Calculated properties

Task: estimate the hybrid DFT (HSE06) result for Na4 P2 Sn1 (#166).
Answer: density of states within about 0.2 eV of the Fermi energy 0.299 states/eV per atom

Q: What does MACE-MPA-0 (machine-learned potential) give for Al2 Co1 Ir2 Mo1 Ti2 (#115)?
A: The formation energy is -0.70 eV per atom.

Q: What does DFT-PBEsol give for O8 Pb1 Zn7 (#156) ((0001)-plane biaxial strain: +1.5%)?
A: The mean atomic volume is 12.9 Å^3/atom.

Task: estimate the DFT-PBEsol result for Cu1 Fe1 Ga2 Ir2 Ti2 (#115) (P-4m2 ordering, 100% unlike pairs).
Answer: net magnetic moment μ 0.02 μB/atom

Task: estimate the MN12-SX result for Hf1 Ta1 Te6 Zr1 (#156).
Answer: calculated band gap 0.00 eV

Q: What does HISS give for S1 Si1 U1 (#129)?
A: The largest local magnetic moment (spin contribution) is 1.832 μ_B.

Task: estimate the PET-MAD-S 1.6 (machine-learned potential) result for HgMg4SSe4 (R3m).
Answer: mean atomic volume 26.3 Å^3/atom

Q: What does DFT (r2SCAN) give for Ni2 O4 Rb2 Zn1 (#15)?
A: The largest local magnetic moment (spin contribution) is 1.590 μ_B.

Task: estimate the DFT-PBEsol result for RbUO3Cl (P21/m) (+2% uniaxial strain along [100]).
Answer: softest optical mode frequency at q = 0 (negative if unstable) 37.46 cm^-1, average high-frequency dielectric constant 3.611 and n_avg (long-wavelength limit, mean over directions) 1.900

Task: estimate the DFT-PBEsol result for Ag3 Al2 Pd1 Zr2 (#156).
Answer: density of states within about 0.2 eV of the Fermi energy 0.504 states/eV per atom

Q: What does WC give for AlB2-type chromium diboride (#191)?
A: The density of states within about 0.2 eV of the Fermi energy is 0.803 states/eV per atom, the Fermi-surface average of v_F is 2.703 10⁵ m/s, the spin polarization P close to the Fermi level is 52.40 % and the largest local magnetic moment (spin contribution) is 0.802 μ_B.
In the lab, CrB2 (P6/mmm) shows an ordered moment of 0.5 μB (hexagonal C32 (AlB2-type), single crystal, for Cr, neutron scattering).

Task: estimate the r²SCAN+D3(BJ) result for S2 Se4 Ti2 W1 (#156) (under biaxial strain of -3% in the (0001) plane, other dimensions fixed).
Answer: total energy per atom referenced to zero strain 27.65 meV/atom and ⟨σ_∥⟩ (tension positive) -7.215 GPa

Task: estimate the DFT (r2SCAN) result for Hg1 In1 Sb1 (#12).
Answer: mean atomic volume 27.4 Å^3/atom

Q: What does DFT-PBEsol give for PtPdAgGa (P4mm)?
A: The mean atomic volume is 15.0 Å^3/atom.

Task: estimate the DFT-PBEsol result for N6 Zn1 (#5).
Answer: strong-absorption edge at α = 10 × 10⁴ cm⁻¹ 3.872 eV, power reflection coefficient at 589 nm 13.01 %, refractive index at a wavelength of 589 nm 2.129, k (589 nm) 0.000, refractive index at a wavelength of 193 nm 0.730 and k (193 nm) 1.750

Q: What does PET-OMat-S (machine-learned potential) give for Cu1 La1 O3 (#221) (external pressure of 8 GPa)?
A: The mean atomic volume is 11.1 Å^3/atom.
When Cu1 La1 O3 (P4/mmm) at ambient pressure is measured, the volume is 11.59 Å³/atom (diffraction).

Q: What does SevenNet-l3i5 (machine-learned potential) give for Hf1 S8 Sn2 Zr1 (#12) ((001)-plane biaxial strain: -2.4%)?
A: The total energy per atom referenced to zero strain is 7.196 meV/atom and the ⟨σ_∥⟩ (tension positive) is -2.093 GPa.

Q: What does DFT (r2SCAN) give for rubidium dibromoiodate (#166) ([0001] axis strained by +2.4%, remaining dimensions unchanged)?
A: The total energy per atom referenced to zero strain is 1.546 meV/atom and the axial stress under uniaxial loading (tensile positive) is 0.365 GPa.

Q: What does r²SCANh give for digallium pentatelluride (#36) (under uniaxial strain of -0.8% in the [100] direction)?
A: The calculated E_g^dir is 1.484 eV.
When Ga2Te5 (I4/m) is measured, the smallest direct gap is 1.36 eV (film, optical absorption corrected for scattering).

Task: estimate the r²SCAN+SOC result for C18H4I4N4S4 (#2) (external pressure of 2 GPa) (remark: doubtful).
Answer: conduction-band effective mass 1.31 m_0

Q: What does DD-RSH-CAM give for zinc-blende CdSe (F-43m)?
A: The calculated band gap is 1.58 eV.
Experimentally, CdSe (F-43m) has a band gap of 1.7 eV (zincblende, 300 K).

Q: What does HLE17 give for As1 Bi1 Ca2 O1 Sr2 (#107)?
A: The median energy of optical excitations is 4.041 eV.

Task: estimate the optPBE-vdW result for hexagonal tantalum heminitride (#162) (under uniaxial strain of +1.2% in the [1-100] direction).
Answer: mean atomic volume 13.7 Å^3/atom

Task: estimate the r²SCAN+D3(BJ) result for Mo2 S2 Se2 Te2 W1 (#156).
Answer: length of lattice vector a 3.320 Å, c-axis lattice parameter 20.45 Å, mass density 7.257 g cm⁻³, mean nearest-neighbour (NN) spacing 2.552 Å, shortest Te–neighbor distance in the first coordination shell 2.685 Å and maximum distance from Te to its first-shell neighbors 2.686 Å